First-principles data

compound; space group; system; functional; remark; result; experiment
InAlN2; P3m1, #156; biaxial ε∥ = -0.75%, (0001) plane; LDA; -; theoretical lowest direct bandgap 1.038 eV; Al0.5In0.5N (alloy, wurtzite, P63mc): optical gap 2.56 eV (film, sputtered on sapphire, degenerate n-type 10^20-10^21 cm-3, Burstein-Moss shifted)
SnSi5; Imm2, #44; -; GGA-PBEsol; -; B0 82 GPa; -
CrOBr; -; sheet, -3% biaxial strain in its plane; GGA-PBEsol; -; net magnetization 1.0 μ_B/atom; -
CdZnTe2; P-4m2, #115; +2.4% biaxial (110) strain at constant perpendicular cell length; GGA-PBE; -; average electron effective mass 0.06 m_0; -
MoFeAl6; C2/m; -; GGA-PBEsol; -; average volume per atom 14 Å³/atom; -
palladium (Pd); -; -; GGA-PBE; -; average volume per atom 15 Å³/atom; volume 14.71 Å³/atom (diffraction)
CaZn2P2; P-3m1; -1% biaxial strain in the (0001) plane; GGA-PBEsol; doubtful; "average high-frequency dielectric constant 11.34; direction-averaged n(0) 3.368"; -
TaNbCo6; P-6m2, #187; -; TPSS; -; density of states N(E) averaged over approximately EF ± 0.2 eV 0.890 states/eV per atom; -
elemental sodium (Na); Im-3m, #229; -; GGA-PBE; -; average volume per atom 37 Å³/atom; volume 37.98 Å³/atom (78 K, diffraction)
KCuTiN2; P-4m2, #115; +1% biaxial (001) strain at constant perpendicular cell length; PET-OMAD-S (machine-learned potential); -; lowest zone-center optical phonon frequency (negative if imaginary) 80.91 cm⁻¹; -
In4AlBN6; P3m1, #156; -; GGA-PBE; -; theoretical Eg 0.2 eV; -
Ba2HfTaO6; P4/mmm, #123; -1.2% [001] uniaxial strain; PET-MAD-S 1.6 (machine-learned potential); -; average volume per atom 14 Å³/atom; -
GeSi7; Amm2, #38; +1% [001] uniaxial strain; GFN1-xTB (tight binding); without LO-TO splitting; highest optical phonon frequency at Γ 440 cm⁻¹; -
ScCuSTe; Pmm2; -; r²SCAN; -; average volume per atom 22 Å³/atom; -
ScAsSe2Te; -; two-dimensional crystal, lattice fixed to that of ScSbSe2Te; LDA; -; theoretical lowest direct bandgap 1.199 eV; -
titanium(IV) oxide-II; Pbcn, #60; -; r²SCAN; -; average volume per atom 10 Å³/atom; TiO2 (P42/mnm): volume 10.39 Å³/atom (300 K, diffraction)
chromium(III) nitride (CrN); P-6m2, #187; biaxial ε∥ = +2.4%, (11-20) plane; PET-OMAD-S (machine-learned potential); -; "energy relative to the unstrained structure 19.81 meV/atom; average in-plane normal stress (+ tensile, − compressive) 16.11 GPa"; -
MoSSe; -; two-dimensional crystal; HSE; -; theoretical Eg 2.0 eV; -
C15b Be5Au; -; -; BLYP; -; density of states N(E) averaged over approximately EF ± 0.2 eV 0.145 states/eV per atom; -
aluminium arsenide (AlAs); -; biaxial ε∥ = +1%, (001) plane; CHGNet 0.3.0 (machine-learned potential); -; "energy relative to the unstrained structure 0.430 meV/atom; average in-plane normal stress (+ tensile, − compressive) 0.460 GPa"; -
HfTi3N4; C2/m, #12; biaxial ε∥ = +3%, (001) plane; PET-OMat-S (machine-learned potential); -; average volume per atom 11 Å³/atom; -
AgAl; Fd-3m, #227; -; LDA; -; average volume per atom 16 Å³/atom; AgAl (R-3m): volume 17.18 Å³/atom (diffraction)
MgPb2S2Se; Imm2, #44; biaxial ε∥ = -1.5%, (001) plane; GGA-PBEsol; -; "maximum distance from Mg to its first-shell neighbors 2.895 Å; perpendicular strain ε⊥ along the (001) normal 1.097 %"; -
awaruite (FeNi3); -; +1.5% [111] uniaxial strain; GGA-PBE; -; net magnetization 1.2 μ_B/atom; unstrained Fe0.25Ni0.75 (Pm-3m): saturation moment per atom 1.22 μB (single crystal, 300 K, atomically ordered, volume magnetization)
Pb8S3Se5; Pm; -1.6% biaxial strain in the (001) plane; HSE; -; theoretical lowest direct bandgap 0.702 eV; -
PtNiGe2; Pmc2_1, #26; -2.4% biaxial (001) strain at constant perpendicular cell length; LAK; -; theoretical Eg 0.0 eV; -
Sr2HfRuO6; I4/m, #87; biaxial ε∥ = -1%, (001) plane; GGA-PBE; -; net magnetization 0.2 μ_B/atom; -
SbGaSe2Te; Pm, #6; -; PBE+D3(BJ); -; "shortest bond length from Ga to its first coordination sphere 2.574 Å; maximum distance from Ga to its first-shell neighbors 2.921 Å"; -
CoCu2Ti; P4mm, #99; -; EAM (force field); doubtful: it relaxed to a cell whose proportions differ from the given one's by over 8%; lowest zone-center optical phonon frequency (negative if imaginary) 172.5 cm⁻¹; -
ScAlN2; R-3m; +2% biaxial strain in the (11-20) plane, other dimensions held; vdW-DF-cx; -; lowest zone-center optical phonon frequency (negative if imaginary) 193.6 cm⁻¹; -
SnSi4Ge5; I-4m2, #119; +1% [110] uniaxial strain; HSE; -; theoretical Eg 0.8 eV; -
WMoSe3Te; P3m1, #156; biaxial ε∥ = -3.6%, (0001) plane; PET-OMAD-S+D3(BJ) (machine-learned potential); -; "energy relative to the unstrained structure 37.87 meV/atom; average in-plane normal stress (+ tensile, − compressive) -8.877 GPa"; -